compound; space group; system; functional; calculated energy gap [eV]; experimental value
SrAuIn₂Ge; I4mm; -; HSE06; 0.00; -
BeCdSe₂; Cm; at a pressure of 0.5 GPa; WC; 1.37; -
Ba₄SnSiTe₈; Pm; -; r2SCAN; 1.08; -
Mo₂CoB₂; Immm; +1% equibiaxial strain in (001); HISS; 0.00; -
SnZnSeTe; Pm; -; r2SCAN; 0.24; -
K2Ba2AsP; P-4m2; -; HSE06; 1.63; -
2H-YCuO2; P63/mmc; -; MS2; 2.63; YCuO2 (phase not stated): optical gap = 3.5 eV
NaPtPS₄; I4/mcm; at a pressure of 1.5 GPa; B1WC; 2.44; -
Al₃BN₂As₂; Cm; -; HSE06; 0.53; -
chalcopyrite ZnSiN₂; -; +2.4% equibiaxial strain in (001); DD-RSH-CAM; 5.19; -
ZrPtNi₄; F4̄3m; at a pressure of 2.5 GPa; PBEsol+DMFT; 0.00; -
Sc₃FeO; Pm3̄m; -; LDA; 0.00; -
Ge3Si11; R3m; +1.6% uniaxial strain along [1-100]; HSE06; 1.00; -
Lu2Si2O7; C2/m; -; HSE06; 6.55; optical gap = 7.15 eV (10 K, exciton peak in synchrotron VUV luminescence excitation)
LuYBi₂; C2/m; -; HSE06; 0.00; -
CdZnSeTe; P3m1; -3% biaxial strain in the (0001) plane; HSE06; 0.93; -
PSI; P3m1; -; r2SCAN+D3(BJ); 1.38; -
In2SnTeO8; Cmmm; at 2 GPa; r2SCANh; 2.48; -
WTeCl₄; P1̄; -; LDA; 0.64; -
Mg₂Cd₃S₃Se₂; R3m; +1.5% equibiaxial strain in (0001); HSE03; 1.77; -
La₂Se₃; Fddd; -; DSH; 3.11; La2Se3 (I-43d): band gap = 2.3 eV
Zr2N2Se; P-3m1; -; PBEsol; 0.27; -
RhSn; P213; -; PBEsol; 0.00; -
Cd₂OS; I4̄2d; -; r2SCAN+D3(BJ); 0.67; -